DFT results

With derived from a Pourbaix diagram (r²SCAN, with tabulated energies of ions and oxides), we obtain for A-site-ordered perovskite YCu3Mn4O12 [Im-3] a maximum Pourbaix decomposition energy per Mn atom at pH 14 from 0.6 to 1.5 V of 0.67 eV.
With derived from a Pourbaix diagram (r²SCAN+U, with tabulated energies of ions and oxides), we obtain for Ba$_3$Mn$_2$O$_8$ [R$\bar{3}$m, rhombohedral] a maximum Pourbaix decomposition energy per Mn atom at pH 14 from 0.6 to 1.5 V of 1.47 eV.
With derived from a Pourbaix diagram (r²SCAN+U, with tabulated energies of ions and oxides), we obtain for 4H-SrMnO$_3$ [P6$_3$/mmc, hexagonal] a maximum Pourbaix decomposition energy per Mn atom at pH 14 from 0.6 to 1.5 V of 0.69 eV.
Calculations on BiCu3Mn4O12 [Im-3] with derived from a Pourbaix diagram (r²SCAN, with tabulated energies of ions and oxides) yield a maximum Pourbaix decomposition energy per Mn atom at pH 14 from 0.6 to 1.5 V of 0.82 eV.
With derived from a Pourbaix diagram (r²SCAN, with tabulated energies of ions and oxides), we obtain for A-site-ordered perovskite CaCu$_3$Mn$_4$O$_{12}$ a maximum Pourbaix decomposition energy per Mn atom at pH 14 from 0.6 to 1.5 V of 0.59 eV.
With derived from a Pourbaix diagram (r²SCAN, with tabulated energies of ions and oxides), we obtain for Cd2Mn3O8 [C2/m] (pH: 14) a maximum Pourbaix decomposition energy per Mn atom at pH 14 from 0.6 to 1.5 V of 0.37 eV.
With derived from a Pourbaix diagram (r²SCAN, with tabulated energies of ions and oxides), we obtain for SrCu3Mn4O12 [Im-3] a maximum Pourbaix decomposition energy per Mn atom at pH 14 from 0.6 to 1.5 V of 0.71 eV.